Simulation summary

crystal & space group & case & expt. & theory & remark & result \\
\hline
(110) Hf₂VPt surface & P4/mmm, #123 & 4.6 Å thick film & - & BLYP & - & electron work function 3.05 eV \\
(001) WTi₃O₈ surface & Immm, #71 & 10.0 Å thick film & - & HSE06 hybrid DFT & - & calculated VBM–CBM gap 0.00 eV \\
Zr₇In & Fm3̄m, #225 & neutral Hᵢ, periodic cell with 32 atoms & - & DFT-LDA & - & electronic DOS in a window of about ±0.4 eV centered on the Fermi energy 1.381 states/eV per atom \\
Rb₂ThPbS₄ & P2/m, #10 & neutral V_Th, 32-atom supercell, referenced to the pure elements & - & DFT (PBEsol) & - & defect formation enthalpy ΔHf 9.62 eV \\
FeGe2 & I4/mcm & - & a = 5.911, c = 5.001 Å (C16 type) & DFT (PBEsol) & - & a-axis lattice constant 5.805 Å; lattice parameter c 4.881 Å \\
(100) Sc₃Pd₂ surface & P4/mbm, #127 & 7.3 Å thick film & - & HSE06 hybrid DFT & - & electron work function 3.51 eV \\
Ti₂WNb₂C₅ & R3m, #160 & Hf_Nb (site 2 of 2), 1 out of 8 & - & r2SCAN+SOC & doubtful: the cells may differ in a second way, such as a distortion that only some of them made, so their differences needn't come from the stated change & electronic DOS in a window of about ±0.4 eV centered on the Fermi energy 0.283 states/eV per atom \\
MgHfPt₂Sb₂ & Fdd2, #43 & neutral Mg_Pt, periodic cell with 24 atoms & - & HSE06 hybrid DFT & - & calculated HOMO-LUMO gap 0.000 eV \\
TeO₃ & P6₃22, #182 & neutral V_O, periodic cell with 48 atoms & undoped TeO3 (VF3-type rhombohedral (phase I, beta-TeO3), R-3c): band gap = 3.25 eV (powder) & DFT-LDA & - & calculated largest spacing between adjacent energy levels near the Fermi level 0.380 eV; calculated HOMO-LUMO gap 0.380 eV \\
BZrN₂Cl & I4̄m2, #119 & - & - & DFT (PBEsol) & - & c13 95.41 GPa; c33 289.0 GPa; c44 16.00 GPa; ν (Hill average) 0.389; longitudinal acoustic velocity (polycrystalline average) 6.794 km/s; shear sound speed (polycrystalline) 2.895 km/s \\
V₂SiN₂S₂ & P6̄m2, #187 & neutral Si_S, periodic cell with 28 atoms & - & r2SCAN meta-GGA & - & mean outward NN displacement Δr around the defect -0.006 Å; maximum change in position of a host atom 0.145 Å \\
orthorhombic PtSi & - & Zr_Pt, 1 out of 16 & - & HSE06 hybrid DFT & - & electronic DOS in a window of about ±0.4 eV centered on the Fermi energy 0.227 states/eV per atom \\